Simulation summary

According to r2SCAN+U, CuOs3O8 (space group Cmmm) has a formation enthalpy of -1.1 eV/atom. According to r2SCAN+rVV10, Cd₂GaLiTe₄ (space group I-42m) has a formation enthalpy of -0.6 eV/atom. At the DFT (r2SCAN) level, Ge₃Ir₅Sr (space group Pnma) shows a formation enthalpy of -0.4 eV/atom. At the r2SCAN+U level, O₄SrTi₃ (space group P-3m1) shows a formation enthalpy of -2.5 eV/atom. At the r2SCAN+rVV10 level, In₃ScSe₆ (space group C2/m) shows a density of 5.67 g/cm^3, an E_compound − E_competing phases of 42 meV/atom and an E_coh of 3.79 eV/atom. At the hybrid DFT (HSE06) level, AlLiO₂ (space group Pmmn) shows a magnetic moment per atom of 0.0 Bohr magnetons per atom. At the HSEsol level, Bi₂Br₆La₇ (space group Fm-3m) shows a computed energy band gap of 0.0 eV. According to DFT (r2SCAN), FeMn₃ (space group Immm) has a compression modulus of 90 GPa. At the DFT (r2SCAN) level, the Hf₉Zn₇ (310) surface (space group Pm-3m) shows a surface formation energy of 2.0 J/m^2. According to DFT (r2SCAN), FeLiN₂Sr₂ (space group P4₂/mmc) has a volume per atom of 18 A^3/atom. At the DFT (r2SCAN) level, Cr₂N (space group P-31m) shows a volume per atom of 10 A^3/atom. Experimentally, Cr2N (P-31m) has a volume of 9.97 Å³/atom (diffraction). According to HSE06 fit to orders, Mn₅O₈Zn₃ (space group I-43m) (transition: Curie) has a Weiss temperature θ from exchange constants fitted to HSE06 spin-configuration energies of -813 K. At the DFT (r2SCAN) level, Ge₃Sc₂Zn₃ (space group P6₃mc) (no spin) shows a density of 5.74 g/cm^3, an E_coh of 3.48 eV/atom and a D(E_F) of 0.188 per eV per atom. According to HSE06+D3, Cu₅Se₃ (space group P4₂/mnm) has a magnetic moment per atom of 0.1 Bohr magnetons per atom. According to DFT (r2SCAN), SrCaSc2O5 (space group P21/m) has a volume per atom of 13 A^3/atom. At the r2SCAN+rVV10 level, the (100) surface of KNO (space group Imm2) (remark: perhaps lowered by a distortion) shows a surface formation energy of 0.2 J/m^2. According to DFT (r2SCAN), B₂BeC₂ (space group Pmc2₁) has a magnetic moment per atom of 0.0 Bohr magnetons per atom. At the HSEsol level, AgF₁₂Hg₂O₂Si₂Tl (space group P1) shows a volume per atom of 12 A^3/atom. According to DFT (r2SCAN), FePZr (space group P-62m) has a formation enthalpy of -1.0 eV/atom. At the DFT (r2SCAN) level, the (112) surface of FeNi3 (space group I4/mmm) shows a surface formation energy of 2.2 J/m^2. At the DFT (r2SCAN) level, Nb₂O₅Sr₂ (space group Ibam) (remark: the magnetic order is undecided) shows a magnetic moment per atom of 0.0 Bohr magnetons per atom. At the r2SCAN+U+rVV10 level, O₅V₂Zr (space group P2₁/c) shows a magnetic moment per atom of 0.0 Bohr magnetons per atom. At the DFT (r2SCAN) level, MoRu3P2 (space group Pmc21) shows a formation enthalpy of -0.5 eV/atom. At the DFT (r2SCAN) level, F₂OSi (space group Ama2) shows a volume per atom of 13 A^3/atom. At the r2SCAN+U level, YCoMnO5 (space group P-1) (remark: the magnetic order is undecided) shows a largest atomic magnetic moment of 2.62 μ_B, a magnetisation μ_0M of 0.19 T and an energy of the lowest non-ferromagnetic order relative to the ferromagnetic state of -1 meV per magnetic atom. At the DFT (r2SCAN) level, O₅Y₄ (space group C2/m) shows a volume per atom of 15 A^3/atom. According to DFT (r2SCAN), CrO₄Ru (space group P2₁/c) has a largest atomic magnetic moment of 2.06 μ_B, a magnetisation μ_0M of 0.00 T and an unsigned degree of spin polarisation at E_F of 95 %. At the DFT (r2SCAN) level, Ag₂₂Cd₁₄S₉Zn₈ (space group P-4m2) shows a modulus of rigidity (G) of 27 GPa and an E-modulus of 74 GPa. At the r2SCAN+U level, FeO₅V₂ (space group P-1) shows a largest atomic magnetic moment of 3.45 μ_B, a magnetisation μ_0M of 0.24 T and an energy of the lowest non-ferromagnetic order relative to the ferromagnetic state of -9 meV per magnetic atom. According to DFT (r2SCAN), Ca3RuInP4 (space group P21212) has a volume per atom of 23 A^3/atom. According to DFT (r2SCAN), Cu2ZrGeO6 (space group P-1) has a formation enthalpy of -1.9 eV/atom. According to DFT (r2SCAN), ramsdellite MnO₂ (space group Pnma) has a density of 4.88 g/cm^3, an E_compound − E_competing phases of 10 meV/atom and an E_coh of 4.97 eV/atom. In the lab, MnO2 (Pnma) shows a density of 4.83 g/cm³ (ramsdellite, measured specific gravity). In the lab, MnO2 (phase not stated) shows a cohesive energy of 1299.1 kJ/mol (298 K).